{"formula": "Mg₂GeO₄", "sg": "I4/mmm", "xc": "GGA-PBEsol", "lowest optical phonon frequency at Γ (imaginary shown as negative) [cm⁻¹]": -211.1, "mean clamped-ion dielectric constant": 3.594, "strong-absorption edge at α = 10 × 10⁴ cm⁻¹ [eV]": 4.652, "reflectance R at λ = 589 nm [%]": 10.60, "refractive index at 589 nm": 1.965, "imaginary refractive index (589 nm)": 0.000, "lab value": "Mg2GeO4 (Fd-3m): refractive index = 1.769 (powder, at 589 nm, grain immersion in white light)"}
{"formula": "Mo₃AlC₂ MAX phase", "case": "constrained to the Mo₃GaC₂ lattice", "xc": "PET-OMat-S (machine-learned potential)", "modulus of rigidity (Hill average) [GPa]": 109.2, "Hill-averaged Young's modulus [GPa]": 278.3, "elastic stiffness constant C11 [GPa]": 325.5, "elastic stiffness constant C12 [GPa]": 107.5, "elastic stiffness constant C13 [GPa]": 163.8, "elastic stiffness constant C33 [GPa]": 342.6}
{"formula": "Mg2MnN3", "sg": "P-1", "case": "-3% uniaxial strain along [001], other dimensions held", "xc": "HSE06", "remark": "doubtful: the k-points may have missed a band edge, or a crossing of bands", "theoretical electronic band gap [eV]": 2.05}
{"formula": "K2TaNbO6", "sg": "Cm", "case": "-1% uniaxial strain along [001]", "xc": "r2SCAN+D3(BJ)-ATM", "mean clamped-ion dielectric constant": 4.856, "static refractive index n(0) averaged over directions": 2.204, "lab value": "KTa0.5Nb0.5O3 (alloy): refractive index = 2.275 (film, at 488 nm)"}
{"formula": "Cu₄CdSn", "sg": "C2/m", "xc": "GGA-PBEsol", "mean density of states in a window of roughly ±0.2 eV centred on EF [states/eV per atom]": 0.263}
{"formula": "Ca3In2O6", "sg": "I4/mmm", "case": "at 6 GPa", "xc": "LDA", "average volume per atom [Å3/atom]": 13.2}
{"formula": "MgZnHg₂Te₄", "sg": "I4̄2m", "xc": "HSE06", "E_form [eV per atom]": -0.54}
{"formula": "C₆H₁₆O₄P₂", "sg": "P1̄", "xc": "DD-RSH-CAM", "theoretical electronic band gap [eV]": 6.51}